[CHGNet 0.3.0 (machine-learned potential)] strontium titanate (space group P4mm): cell volume per atom = 12.3 Å³ per atom [measured: SrTiO3 (Pm-3m): volume 11.91 Å³/atom (diffraction)]
[LDA] La-Sc-V compound La2ScV (space group Pmm2): cell volume per atom = 24.0 Å³ per atom
[SCAN] gold monosulfide (space group Fm-3m): cell volume per atom = 17.5 Å³ per atom
[r²SCAN] C14 Laves phase HfCr2: cell volume per atom = 14.6 Å³ per atom
[LDA] Co-Cu compound CoCu2 (space group Fm-3m): cell volume per atom = 12.6 Å³ per atom
[PET-OMat-S (machine-learned potential)] In3Al2As3Bi2 (space group R3m): cell volume per atom = 31.0 Å³ per atom
[PBEsol] zinc-blende CdSe (space group F-43m): cell volume per atom = 28.0 Å³ per atom [measured: CdSe (P63mc): volume 28.05 Å³/atom (diffraction)]
[PBE] fcc nickel, +1.6% biaxial strain in the (111) plane: cell volume per atom = 11.1 Å³ per atom [measured: unstrained Ni (Fm-3m): volume 10.94 Å³/atom (diffraction)]
[MACE-MPA-0 (machine-learned potential)] manganese selenide (space group Fm-3m) (remark: not the ground state): cell volume per atom = 20.1 Å³ per atom [measured: volume 20.66 Å³/atom (diffraction)]
[PBEsol] SiC3 (space group R3m), -0.75% biaxial strain in the (0001) plane: cell volume per atom = 7.9 Å³ per atom
[PBE] AlGa3P4 (aluminum gallium phosphide) (space group P-43m): cell volume per atom = 20.9 Å³ per atom
[PET-OMat-S (machine-learned potential)] Pt3P (platinum phosphide) (space group I-4): cell volume per atom = 15.6 Å³ per atom